When AlB2-type YB2 is calculated with PBEsol, the elastic constant C33 is 350.3 GPa, the elastic constant C44 is 171.8 GPa, the Poisson's ratio (Hill average) is 0.146, the longitudinal speed of sound in a polycrystal is 8.640 km/s, the transverse speed of sound in a polycrystal is 5.561 km/s and the elastic Debye temperature is 797.9 K.
Experiment gives YSi2 (P6/mmm) a density of 4.265 g/cm³ (hexagonal, X-ray) and a = 3.85, c = 4.14 Å (diffraction). When YSi2 in P6/mmm is calculated with PBEsol, the density is 4.319 g/cm³, the mean distance to the nearest neighbour is 2.582 Å, the lattice constant a is 4.067 Å, the lattice constant c is 3.893 Å and the mean distance from the Si site to its 3 nearest neighbours is 2.348 Å.
In the lab, GeO2 (P42/mnm) shows a shear modulus of 150.9 GPa (rutile, 293 K, Hill average of single-crystal elastic constants, ultrasonic pulse), a Young's modulus of 378 GPa (tetragonal, isotropic average), a C11 of 337.2 GPa (rutile structure, 298 K), a C12 of 188.2 GPa (single crystal, ultrasonics), a C13 of 187.4 GPa (single crystal, ultrasonics) and a C33 of 599.4 GPa (rutile structure, 298 K). When tetragonal GeO2 is calculated with PET-OMAD-S (machine-learned potential), the shear modulus (Hill average) is 130.7 GPa, the Young's modulus (Hill average) is 329.1 GPa, the elastic constant C11 is 286.0 GPa, the elastic constant C12 is 176.5 GPa, the elastic constant C13 is 164.7 GPa and the elastic constant C33 is 528.9 GPa.
In the lab, InN (P63mc) shows a volume of 15.39 Å³/atom (diffraction). When B1 InN is calculated with PBEsol, the volume is 12.6 Å³/atom.
When antifluorite Na2Te is calculated with r²SCAN, the hole mass (harmonic mean over directions) is 0.736 m_e.
When TaNbC2 in P4/nmm is calculated with LDA, the density of states within about 0.2 eV of the Fermi level is 0.342 states/eV per atom.
We ran PBEsol on AlGaIn2N4 in P-42m (remark: without LO-TO splitting) and found that its top optical phonon is 642 cm-1.
When La3PbTe4 in Pm-3m is calculated with PBE, the density of states within about 0.4 eV of the Fermi level is 0.617 states/eV per atom.
We ran PBEsol+D3 on rutile MgF2 in P4_2/mnm (uniaxial strain ε = -2% along [001]) and found that its mean electron mass is 0.52 m_e.
We ran PBE on AgFe in P4/mmm and found that its density of states within about 0.4 eV of the Fermi level is 0.872 states/eV per atom, its spin polarisation near the Fermi level is -67.24 % and its largest spin moment on one atom is 2.871 μB.
We ran HSE06@PBE on rock-salt MgS in Fm-3m (-3% uniaxial strain along [110]) and found that its calculated band gap is 3.75 eV.
When InCl in Cmcm is calculated with MS2, the hole mass (harmonic mean over directions) is 0.297 m_e.
Experimentally, unstrained RuSc (B2, Pm-3m) has a density of 7.4 g/cm³. When CsCl-type RuSc ((001) plane strained biaxially by +0.5%) is calculated with PBEsol, the density is 7.590 g/cm³, the mean distance to the nearest neighbour is 2.748 Å, the shortest distance from Sc to its first shell of neighbours is 2.748 Å, the longest distance from Sc to its first shell of neighbours is 2.748 Å and the strain normal to the (001) plane is -0.408 %.
We ran PBEsol on Al3CuPt in P3m1 and found that its calculated band gap is 0.00 eV.
We ran LDA on MgGeN2 in P3m1 and found that its shear modulus (Hill average) is 70.81 GPa, its Young's modulus (Hill average) is 181.6 GPa, its elastic constant C11 is 248.9 GPa, its elastic constant C12 is 99.04 GPa and its elastic constant C13 is 67.27 GPa.
Experimentally, PtS (P42/mmc) has a volume of 18.36 Å³/atom (diffraction). We ran PBE on PtS in P4_2/mmc and found that its volume is 19.1 Å³/atom.
When VAs in P63/mmc is calculated with PBEsol, the volume is 14.7 Å³/atom.
Experiment gives RhY (Pm-3m) a volume of 19.77 Å³/atom (diffraction). We ran revPBE on B2 RhY in Pm-3m and found that its volume is 20.6 Å³/atom.
We ran PBEsol on delafossite AlCuO2 in R-3m (at 12 gigapascals) and found that its long-wavelength refractive index (mean over directions) is 2.412 and its birefringence (extraordinary less ordinary index) is -0.398.
As measured, unstrained Cu (Fm-3m) has a plasma energy of 9.3 eV (bulk, Drude parameter), a plasma energy of 8.7 eV (Drude fit with constant interband permittivity) and a plasma energy of 9.04 eV (unscreened Drude value). When Cu in Fm-3m (-1.5% biaxial strain in the (001) plane) is calculated with PBEsol, the density of states within about 0.2 eV of the Fermi level is 0.296 states/eV per atom, the mean Fermi velocity is 10.90 10⁵ m/s, the Drude plasma energy (mean over directions) is 9.152 eV, the Drude plasma energy (in the basal plane) is 9.141 eV, the Drude plasma energy (along c) is 9.173 eV and the resistivity times mean free path, ρλ (mean over directions) is 6.442 10⁻¹⁶ Ω m².
We ran PBEsol on AlWHfC in P-6m2 and found that its energy of formation is -0.41 eV/atom.
When CdSe (P63mc) at ambient pressure is measured, the band gap is 1.8 eV (295 K). When cadmoselite (CdSe) (at 1.5 gigapascals) is calculated with PBE0, the calculated band gap is 2.13 eV.
When Heusler Pd2LiGe (uniaxial strain ε = -1% along [001]) is calculated with PBEsol, the density is 9.043 g/cm³, the mean distance to the nearest neighbour is 2.593 Å, the shortest distance from Ge to its first shell of neighbours is 2.593 Å, the longest distance from Ge to its first shell of neighbours is 2.593 Å and the mean transverse strain is 0.522 %.
Experimentally, GaAs (F-43m) has a shear modulus of 48.8 GPa (zincblende, isotropic polycrystal average), a Young's modulus of 119 GPa (single crystal), a C11 of 119.2 GPa (single crystal), a C12 of 53.4 GPa (zincblende) and a C44 of 59.5 GPa (cubic). We ran PBEsol on zinc-blende GaAs in F-43m and found that its shear modulus (Hill average) is 43.01 GPa, its Young's modulus (Hill average) is 107.2 GPa, its elastic constant C11 is 110.4 GPa, its elastic constant C12 is 50.51 GPa and its elastic constant C44 is 54.83 GPa.